DFT results

PBEsol predicts that SmAsSe (P4/nmm) (-3.6% biaxial strain in the (001) plane) has a volume of 21.6 Å³ per atom.
HSE06 gives normal spinel Al2MgO4 ((110) plane strained biaxially by -0.5%) a volume of 9.4 Å³ per atom. When unstrained Al2MgO4 (Fd-3m) is measured, the volume is 9.87 Å³/atom (diffraction).
PET-OMat-S (machine-learned potential) gives Co3Pd5 (P4/mmm) ((001) plane strained biaxially by +1.5%) a volume of 14.0 Å³ per atom.
PBEsol predicts that CoRh (Pnma) has a volume of 12.1 Å³ per atom.
r2SCAN gives KLiO4Zn3 (Cm) ((001) plane strained biaxially by +1.5%) a volume of 12.4 Å³ per atom.
rev-vdW-DF2 gives Cs2F6NNa (Fm-3m) a volume of 15.9 Å³ per atom.
PET-OMat-S (machine-learned potential) predicts that Ag4CuAuBi2Te8 (I-4m2) has a volume of 28.8 Å³ per atom.
PBEsol gives RuPt3Ni4Ge4 (P3m1) a volume of 13.5 Å³ per atom.
PET-OMat-S (machine-learned potential) gives GeNi6Ta (P4/mmm) a volume of 11.9 Å³ per atom.
PBEsol gives Cr2Ta5 (R-3m) a volume of 15.9 Å³ per atom.
EAM (force field) predicts that Fe2Au6Cu (C2/m) has a volume of 15.2 Å³ per atom.
r2SCAN predicts that Ba5OSb2Se (P4/mmm) has a volume of 37.3 Å³ per atom.
PET-OMat-S (machine-learned potential) gives Cd2Be3Te5 (I-4m2) a volume of 27.6 Å³ per atom.
PBEsol predicts that AlAu2Cu2Ga3Ta16 (I422) (pressure: 3 GPa) has a volume of 16.5 Å³ per atom.
SevenNet-0 (machine-learned potential) gives In4GaAs4Bi (R3m) a volume of 30.4 Å³ per atom.
SevenNet-l3i5 (machine-learned potential) gives NbO8Ru3 (C2/m) ((001) plane strained biaxially by +1%) a volume of 11.2 Å³ per atom.
rSCAN predicts that AgBa2O4Y (P4/mmm) (pressure: 20 GPa) has a volume of 16.9 Å³ per atom.
MACE-MPA-0 (machine-learned potential) gives HfCrAu6 (P4/mmm) (remark: not the ground state) a volume of 18.2 Å³ per atom.
PET-OMAD-S+D3(BJ) (machine-learned potential) predicts that SZn (P42/mnm) has a volume of 19.6 Å³ per atom. In the lab, SZn (4-layer polytype, P63mc) shows a volume of 19.81 Å³/atom (diffraction).
GFN1-xTB (tight binding) gives Cu7Hg (Fm-3m) a volume of 14.4 Å³ per atom.
PBEsol gives IrMo3PtRu (Amm2) (pressure: 16 GPa) a volume of 13.9 Å³ per atom.
SevenNet-0 (machine-learned potential) predicts that Co7Mo (Pmmm) has a volume of 11.4 Å³ per atom.
PBEsol gives CoFe3Ge4Y2 (C222) a volume of 15.4 Å³ per atom.
r2SCAN+rVV10 gives FeI4Li (P2/m) (ferromagnetic) a volume of 32.1 Å³ per atom.